DFT results

At the PBEsol level, Ti2W3 in R-3m shows a volume of 15.6 Å³ per atom.
According to r2SCAN+rVV10, RhCu2Zn3 in P4/mmm has an enthalpy of formation of -0.23 eV/atom.
At the PBEsol+U level, HfZn$_{2}$O$_{4}$ in Imma, no. 74 shows a volume of 11.7 Å³ per atom.
At the AM05 level, Al$_{6}$NbZr in C2/m, no. 12 shows a DOS within ~0.2 eV of E$_{F}$ of 0.287 states/eV per atom.
At the r²SCAN level, Cs$_{3}$OI in Pm-3m, no. 221 shows an enthalpy of formation of -1.43 eV/atom.
According to PBEsol, Ga$_{3}$ScZn$_{2}$O$_{8}$ in R-3m, no. 166 (in the Zn$_{2}$AlGa$_{3}$O$_{8}$ lattice) has a lowest zone-center optical phonon frequency (negative if imaginary) of 109.7 1/cm, a direction-averaged optical dielectric constant of 4.264, a n$_{avg}$ (long-wavelength limit, mean over directions) of 2.065 and a Δn (n$_{e}$ − n$_{o}$) of 0.018.
Experimentally, unstrained CoB (Pnma) has a band gap of 0 eV (a metal, no gap). According to MS2, CoB in P63/mmc (on the lattice of IrB) has a calculated bandgap of 0.00 eV.
According to TM, Sr$_{2}$SiF$_{8}$ in C2/m, no. 12 (+3% strain along [001], no Poisson relaxation) has a total energy per atom referenced to zero strain of 4.137 meV per atom and a uniaxial stress (tension positive) of 4.006 GPa.
Experiment gives unstrained LiCu3TiTe4 (P-43m) a band gap of 1.34 eV (powder, diffuse reflectance). According to HSE06, LiCu3TiTe4 in P-43m (+4.5% biaxial strain in the (111) plane) has a calculated bandgap of 1.80 eV.
At the PET-OMAD-S (machine-learned potential) level, Al$_{2}$CaTe$_{4}$ in I422, no. 97 shows a lowest zone-center optical phonon frequency (negative if imaginary) of 46.99 1/cm, an average lattice thermal conductivity at 300 K of 1.298 W/m·K, a phonon thermal conductivity perpendicular to the c-axis at 300 K of 0.798 W/m·K, a c-axis lattice thermal conductivity at 300 K of 2.296 W/m·K and a mean phonon thermal conductivity κ$_{ph}$ at 300 K, excluding phonon-isotope scattering of 1.306 W/m·K.
At the PET-OMAD-S+D3(BJ) (machine-learned potential) level, AuAg$_{3}$Se$_{2}$ in R32, no. 155 (remark: without LO-TO splitting) shows a highest Γ-point phonon frequency of 238 1/cm.
At the r²SCAN level, Ti$_{2}$TaCN$_{2}$ in Cm, no. 8 shows a crystal density of 8.419 g/cc, a mean nearest-neighbor separation of 2.160 Å, an a-axis length of 7.542 Å, a lattice parameter b of 2.953 Å, a lattice parameter c of 5.790 Å and a conventional unit cell angle β of 104.4 deg.
According to PBEsol, In2TlCsI4 in P2/m (ε_[010] = -0.5%, uniaxial) has a total energy per atom referenced to zero strain of 0.028 meV per atom and a uniaxial stress (tension positive) of -0.041 GPa.
As measured, unstrained HfS2 (P-3m1) has a band gap of 1.96 eV (indirect). According to HSE06+D3(BJ), 1T-hafnium disulphide (+3.6% strain along [1-100], no Poisson relaxation) has a calculated bandgap of 1.91 eV.
According to r²SCAN, BiCaO$_{3}$ in R3, no. 146 has a direction-averaged optical dielectric constant of 4.715, a n$_{avg}$ (long-wavelength limit, mean over directions) of 2.171 and a Δn (n$_{e}$ − n$_{o}$) of 0.013.
At the PBEsol level, Pd$_{3}$Ir in I4/mmm, no. 139 shows an enthalpy of formation of 0.13 eV/atom.
At the PBEsol level, CoZrAs in F-43m, no. 216 (remark: doubtful) shows an effective mass of electrons of 2.30 m₀.
At the PET-OMAD-S (machine-learned potential) level, MoNb$_{3}$ in P4/mmm, no. 123 shows an enthalpy of formation of -0.05 eV/atom.
As measured, unstrained TaLa3O7 (orthorhombic weberite, Cmcm) has a band gap of 4.6 eV. According to HSE06, weberite-type TaLa$_{3}$O$_{7}$ (-3% strain along [010], no Poisson relaxation) has a calculated bandgap of 4.87 eV.
According to SevenNet-l3i5 (machine-learned potential), InYS$_{2}$ in R-3m, no. 166 has a lowest zone-center optical phonon frequency (negative if imaginary) of 36.35 1/cm.
At the r²SCAN level, ordered AlP$_{0.8}$As$_{0.2}$ in Imm2, no. 44 shows a volume of 20.9 Å³ per atom.
At the WC level, MoTiSi$_{3}$C$_{5}$ in P3m1, no. 156 shows a DOS within ~0.2 eV of E$_{F}$ of 0.300 states/eV per atom.
According to r²SCAN, MgCdSi2As4 in I-4 (remark: without LO-TO splitting) has a highest Γ-point phonon frequency of 390 1/cm.
According to HSE06, CaIr2O6 in P-31m has a calculated bandgap of 0.00 eV.
At the RPA@r2SCAN level, Mn3Fe in Pm-3m shows an enthalpy of formation of 0.10 eV/atom.
At the PBEsol+D3(BJ) level, AuCu5In2 in I4/mmm shows an enthalpy of formation of -0.01 eV/atom.
According to r²SCAN, ZnCdTl$_{2}$F$_{6}$ in P4/mmm, no. 123 (biaxially strained by -1.2% in the (001) plane) (remark: without LO-TO splitting) has a highest Γ-point phonon frequency of 530 1/cm.
At the PBEsol level, AlRuTa$_{2}$N$_{2}$ in P4/nmm, no. 129 shows a DOS within ~0.4 eV of E$_{F}$ of 0.469 states/eV per atom, a modulus of rigidity (Hill average) of 65.07 GPa, a polycrystalline Young's modulus (Hill) of 177.8 GPa, an elastic tensor component C$_{11}$ of 504.1 GPa, an elastic tensor component C$_{12}$ of 195.3 GPa and an elastic tensor component C$_{13}$ of 113.3 GPa.
At the r²SCAN level, BaGeF$_{4}$ in Amm2, no. 38 shows a volume of 18.1 Å³ per atom.
According to HSE06+D3(BJ), MoWS$_{3}$Se in P3m1, no. 156 has a calculated minimum direct band gap of 1.453 eV.
At the PBEsol level, Al$_{5}$Ti$_{2}$ in C2/m, no. 12 shows a volume of 15.8 Å³ per atom.
According to PET-OMat-S (machine-learned potential), Ba2NiGe in R3m has a lowest zone-center optical phonon frequency (negative if imaginary) of 49.21 1/cm.